Relaxed structures from a DFT study of Ti on Sc's site in Sc2O3 (Ia-3)

They can include metastable forms and reference structures, such as a clean host or a free molecule. Learned potentials proposed many of the starting structures, and made any amorphous part.

A periodic cell (O48Sc31Ti, charge -3), relaxed in r2SCAN with forces of up to 0.42 eV/Å left:
80
Lattice="0 0 -9.8336 0 9.8336 0 9.8336 0 0" pbc="T T T"
Sc 7.379 2.12 -9.829
Sc 7.386 7.052 -9.807
Sc 2.49 7.73 -9.8
Sc 4.976 9.804 -9.811
Sc 0.156 0.125 -9.707
Sc 2.313 2.727 -9.627
O 3.67 1.321 -9.103
O 6.303 3.637 -8.898
O 1.402 6.224 -8.896
O 8.472 8.565 -8.865
O 5.839 6.343 -8.553
O 8.826 1.421 -8.539
O 0.782 3.677 -8.518
O 3.611 4.083 -8.516
O 3.95 8.543 -8.5
O 6.223 0.938 -8.431
O 8.531 5.888 -8.435
O 1.338 8.847 -8.383
Sc 4.827 2.469 -7.733
Sc 0.025 7.384 -7.713
Ti 2.582 0.44 -7.65
Sc 7.731 0.008 -7.371
Sc 7.015 4.917 -7.381
Sc 2.096 4.85 -7.343
Sc 0.22 2.319 -7.117
Sc 4.86 7.414 -7.011
O 4.064 1.23 -6.272
O 8.498 4.018 -6.296
O 3.616 5.803 -6.296
O 6.234 8.866 -6.319
O 1.332 0.748 -6.208
O 5.823 3.513 -6.214
O 0.935 6.289 -6.193
O 8.899 8.421 -6.179
O 8.495 1.277 -5.857
O 6.296 6.204 -5.853
O 1.329 3.61 -5.758
O 3.624 8.411 -5.682
Sc 2.519 2.076 -5.028
Sc 7.403 2.796 -4.963
Sc 4.92 4.903 -4.92
Sc 9.803 4.895 -4.935
Sc 2.467 6.989 -4.898
Sc 7.383 7.705 -4.914
Sc 0.003 9.817 -4.873
Sc 4.912 9.779 -4.935
O 6.349 1.273 -3.985
O 3.543 3.597 -4.014
O 8.437 6.206 -3.956
O 1.396 8.513 -3.94
O 0.958 1.393 -3.655
O 8.877 3.513 -3.631
O 3.991 6.259 -3.599
O 5.904 8.413 -3.613
O 3.656 0.928 -3.545
O 6.22 3.969 -3.539
O 1.279 5.829 -3.49
O 8.561 8.87 -3.495
Sc 4.928 2.442 -2.813
Sc 0.028 7.378 -2.771
Sc 2.139 0.002 -2.471
Sc 7.719 4.919 -2.46
Sc 7.067 0.012 -2.45
Sc 2.814 4.861 -2.433
Sc 0.018 2.458 -2.133
Sc 4.934 7.364 -2.118
O 8.575 0.973 -1.39
O 1.281 3.979 -1.359
O 6.219 5.868 -1.402
O 3.669 8.875 -1.402
O 5.895 1.383 -1.303
O 4.028 3.538 -1.336
O 8.876 6.345 -1.286
O 0.989 8.448 -1.255
O 1.425 1.308 -1.054
O 8.431 3.655 -0.954
O 6.355 8.539 -0.954
O 3.526 6.208 -0.948
Sc 4.91 4.895 -0.025
Sc 0.002 4.967 -0.015

A periodic cell (O48Sc31Ti, charge -3, atomic moments summing to 1.7 μB), relaxed in r2SCAN with forces of up to 0.18 eV/Å left:
80
Lattice="0 0 -9.8336 0 9.8336 0 9.8336 0 0" pbc="T T T"
Sc 4.888 0.016 -9.794
Sc 4.906 4.932 -9.824
Sc 9.822 4.949 -9.817
Sc 7.396 7.026 -9.794
Sc 2.472 7.777 -9.808
O 3.563 1.347 -8.996
O 6.287 3.628 -8.9
O 1.401 6.239 -8.904
O 8.474 8.552 -8.899
O 8.872 1.424 -8.579
O 0.925 3.537 -8.564
O 1.315 9.046 -8.558
O 5.847 6.316 -8.537
O 3.996 8.454 -8.51
O 6.208 0.944 -8.438
O 3.612 3.996 -8.448
O 8.528 5.82 -8.449
Sc 4.862 2.409 -7.736
Sc 0.183 7.516 -7.637
Sc 2.073 4.907 -7.381
Sc 7.016 4.917 -7.375
Sc 7.731 9.832 -7.384
Ti 2.653 9.521 -7.145
Sc 9.825 2.453 -7.037
Sc 4.894 7.397 -6.995
O 1.283 1.024 -6.392
O 8.518 3.962 -6.303
O 3.595 5.837 -6.323
O 6.225 8.908 -6.317
O 3.969 1.327 -6.225
O 5.825 3.505 -6.206
O 0.812 6.157 -6.227
O 8.821 8.411 -6.21
O 8.438 1.271 -5.886
O 1.395 3.617 -5.85
O 6.301 6.198 -5.846
O 3.689 8.495 -5.644
Sc 2.331 7.102 -5.085
Sc 0.151 9.717 -5.059
Sc 2.467 2.079 -4.958
Sc 4.954 0.028 -4.928
Sc 7.369 2.789 -4.941
Sc 4.883 4.936 -4.917
Sc 9.824 4.877 -4.902
Sc 7.373 7.726 -4.909
O 3.514 3.627 -3.986
O 8.421 6.185 -3.965
O 6.346 1.297 -3.946
O 1.412 8.527 -3.882
O 0.962 1.385 -3.663
O 8.862 3.493 -3.628
O 4.006 6.296 -3.613
O 5.885 8.449 -3.606
O 3.657 0.957 -3.508
O 6.198 3.983 -3.528
O 1.272 5.852 -3.545
O 8.562 8.873 -3.531
Sc 4.92 2.467 -2.806
Sc 0.001 7.38 -2.805
Sc 2.114 0.012 -2.467
Sc 7.714 4.915 -2.457
Sc 2.807 4.952 -2.491
Sc 7.046 9.82 -2.457
Sc 0.015 2.457 -2.139
Sc 4.916 7.383 -2.111
O 8.544 0.97 -1.423
O 1.28 4.001 -1.416
O 6.206 5.856 -1.381
O 3.637 8.906 -1.388
O 5.861 1.4 -1.288
O 3.983 3.554 -1.303
O 8.887 6.317 -1.285
O 0.93 8.444 -1.287
O 1.386 1.313 -0.977
O 8.436 3.64 -0.945
O 3.52 6.225 -0.932
O 6.324 8.546 -0.921
Sc 9.824 0.017 -0.026
Sc 7.364 2.123 -0.009
Sc 2.461 2.813 -0.011

A periodic cell (O48Sc31Ti, charge -2, atomic moments summing to 0.9 μB), relaxed in r2SCAN with forces of up to 0.21 eV/Å left:
80
Lattice="0 0 -9.8336 0 9.8336 0 9.8336 0 0" pbc="T T T"
Sc 7.38 7.043 -9.814
Sc 2.483 7.736 -9.804
Sc 4.967 9.801 -9.822
Sc 0.136 0.103 -9.721
Sc 2.342 2.725 -9.67
O 3.684 1.316 -9.055
O 6.311 3.636 -8.898
O 1.4 6.224 -8.902
O 8.46 8.56 -8.874
O 8.838 1.416 -8.546
O 0.831 3.672 -8.527
O 5.835 6.332 -8.544
O 3.955 8.525 -8.514
O 6.233 0.934 -8.435
O 3.608 3.983 -8.431
O 8.531 5.877 -8.444
O 1.304 8.832 -8.39
Sc 4.918 2.452 -7.745
Sc 0.005 7.38 -7.716
Ti 2.619 0.335 -7.603
Sc 7.74 0.002 -7.373
Sc 2.089 4.923 -7.371
Sc 7.031 4.921 -7.372
Sc 0.177 2.334 -7.111
Sc 4.866 7.424 -7.012
O 3.97 1.368 -6.267
O 8.539 4.003 -6.305
O 3.621 5.833 -6.304
O 6.223 8.891 -6.319
O 1.327 0.799 -6.201
O 5.856 3.516 -6.213
O 0.935 6.292 -6.195
O 8.893 8.422 -6.184
O 8.487 1.277 -5.86
O 6.295 6.207 -5.852
O 1.41 3.594 -5.85
O 3.599 8.463 -5.717
Sc 7.41 2.799 -4.954
Sc 4.902 9.813 -4.959
Sc 2.483 2.073 -4.927
Sc 4.917 4.903 -4.924
Sc 9.832 4.885 -4.933
Sc 2.472 7.01 -4.902
Sc 7.374 7.71 -4.914
Sc 9.832 9.811 -4.884
O 6.336 1.285 -3.992
O 3.536 3.606 -3.984
O 8.449 6.197 -3.978
O 1.391 8.517 -3.944
O 0.947 1.388 -3.639
O 8.899 3.513 -3.634
O 3.991 6.267 -3.606
O 5.877 8.436 -3.629
O 3.649 0.931 -3.536
O 6.22 3.974 -3.54
O 1.291 5.828 -3.501
O 8.552 8.867 -3.502
Sc 4.932 2.451 -2.802
Sc 0.023 7.37 -2.783
Sc 7.056 0.012 -2.461
Sc 7.723 4.917 -2.466
Sc 2.131 9.819 -2.461
Sc 2.817 4.873 -2.424
Sc 0.014 2.456 -2.119
Sc 4.933 7.363 -2.119
O 8.573 0.96 -1.39
O 1.284 3.971 -1.365
O 6.208 5.848 -1.39
O 3.663 8.874 -1.402
O 5.892 1.381 -1.302
O 4.015 3.53 -1.298
O 8.873 6.335 -1.293
O 0.977 8.444 -1.26
O 1.424 1.294 -1.034
O 8.434 3.646 -0.956
O 6.35 8.532 -0.965
O 3.527 6.205 -0.929
Sc 7.386 2.112 -0.01
Sc 4.898 4.899 0
Sc 9.831 4.954 -0.018

A periodic cell (O48Sc31Ti, charge -2, atomic moments summing to 2.4 μB), relaxed in r2SCAN with forces of up to 0.12 eV/Å left:
80
Lattice="0 0 -9.8336 0 9.8336 0 9.8336 0 0" pbc="T T T"
Sc 0.088 0.054 -9.754
Sc 2.423 2.775 -9.764
Sc 4.912 4.91 -9.829
Sc 7.385 7.032 -9.824
Sc 2.472 7.745 -9.799
Sc 4.94 9.814 -9.822
O 3.64 1.314 -9.025
O 6.318 3.633 -8.897
O 1.408 6.199 -8.9
O 8.447 8.551 -8.883
O 3.996 8.449 -8.556
O 8.867 1.408 -8.54
O 0.889 3.596 -8.543
O 5.856 6.317 -8.544
O 6.235 0.926 -8.437
O 3.625 3.98 -8.426
O 8.543 5.858 -8.447
O 1.281 8.832 -8.404
Sc 4.919 2.433 -7.737
Sc 0.015 7.381 -7.719
Ti 2.768 0.159 -7.476
Sc 2.101 4.918 -7.377
Sc 7.035 4.916 -7.372
Sc 7.741 9.828 -7.371
Sc 0.092 2.386 -7.053
Sc 4.881 7.415 -7.025
O 8.564 3.973 -6.316
O 3.628 5.849 -6.312
O 6.213 8.892 -6.312
O 1.293 0.863 -6.227
O 4.017 1.438 -6.194
O 5.872 3.533 -6.21
O 0.941 6.296 -6.196
O 8.886 8.416 -6.183
O 8.458 1.278 -5.85
O 1.413 3.608 -5.854
O 6.307 6.207 -5.853
O 3.526 8.542 -5.824
Sc 4.895 9.831 -4.959
Sc 2.471 2.073 -4.928
Sc 7.39 2.803 -4.937
Sc 0.007 4.901 -4.923
Sc 4.917 4.91 -4.928
Sc 2.474 7.038 -4.929
Sc 7.37 7.719 -4.911
Sc 0.007 9.818 -4.904
O 6.326 1.289 -3.982
O 3.53 3.621 -3.975
O 8.448 6.195 -3.979
O 1.397 8.53 -3.954
O 0.935 1.387 -3.618
O 8.899 3.516 -3.631
O 3.989 6.297 -3.625
O 5.858 8.44 -3.632
O 3.64 0.935 -3.521
O 6.214 3.979 -3.53
O 1.294 5.845 -3.516
O 8.549 8.872 -3.505
Sc 4.924 2.452 -2.806
Sc 0.016 7.377 -2.794
Sc 7.041 0.004 -2.46
Sc 7.732 4.914 -2.461
Sc 2.117 9.828 -2.452
Sc 2.816 4.902 -2.448
Sc 0.009 2.451 -2.105
Sc 4.926 7.372 -2.109
O 8.562 0.944 -1.385
O 1.289 3.978 -1.389
O 6.211 5.844 -1.39
O 3.65 8.881 -1.406
O 5.883 1.39 -1.299
O 3.988 3.523 -1.284
O 8.891 6.318 -1.291
O 0.957 8.448 -1.274
O 1.411 1.294 -0.982
O 6.34 8.531 -0.961
O 8.438 3.634 -0.948
O 3.527 6.202 -0.937
Sc 7.384 2.103 -0.001
Sc 0.004 4.929 -0.003
